Q: What does r2SCAN+rVV10 give for the (001) surface of SrAl2O4 (P21)?
A: The surface energy is 1.44 J/m².

Q: What does r2SCAN give for Al31RuO48 (aluminum ruthenium oxide) (R3)?
A: The volume is 8.6 Å³ per atom.

Q: What does r2SCAN+U give for the neutral O vacancy in Li4NpO5 (lithium neptunium oxide) (I4/m) (under oxygen-rich conditions)?
A: The formation energy is 3.98 eV.

Task: estimate the r2SCANh result for Tl2Hg3Te4 (C2/c).
Answer: volume 34.1 Å³ per atom
When Tl2Hg3Te4 (C2/c) is measured, the volume is 31.42 Å³/atom (293 K, diffraction).

Task: estimate the rev-vdW-DF2 result for CdGa2Se2 (cadmium gallium selenide) (R-3m).
Answer: formation energy -0.34 eV per atom

Q: What does r2SCAN+rVV10 give for AgHg2GaS4 (silver mercury gallium sulfide) (I-42m)?
A: The bulk modulus is 66 GPa.

Q: What does r2SCAN give for Sc2AsS (R-3m)?
A: The surface energy of the lowest termination of the easiest face is 0.68 J/m² and the work function of the lowest termination of the easiest face is 3.21 eV.

Q: What does r2SCAN+rVV10 give for the (1 0 1) facet of Y-Ir-Cu compound YIrCu (Pnma)?
A: The surface energy is 1.72 J/m².

Q: What does r2SCANh give for CaIn2O4 (calcium indium oxide) (Fd-3m)?
A: The formation energy is -2.25 eV per atom.

Task: estimate the r2SCAN-L result for W2Si (tungsten silicide) (Fddd).
Answer: net magnetic moment 0.00 μB per atom

Task: estimate the r2SCAN+rVV10 result for TaSeS (P3m1).
Answer: formation energy -1.04 eV per atom

Task: estimate the r2SCAN result for YCoC2 (yttrium cobalt carbide) (Amm2).
Answer: elongation of the equilibrium shape 1.08, flatness of the equilibrium shape 1.22, mean surface energy of the equilibrium shape 1.71 J/m², formation energy of a 5 nm particle -0.210 eV per atom and sphericity of the equilibrium shape 0.89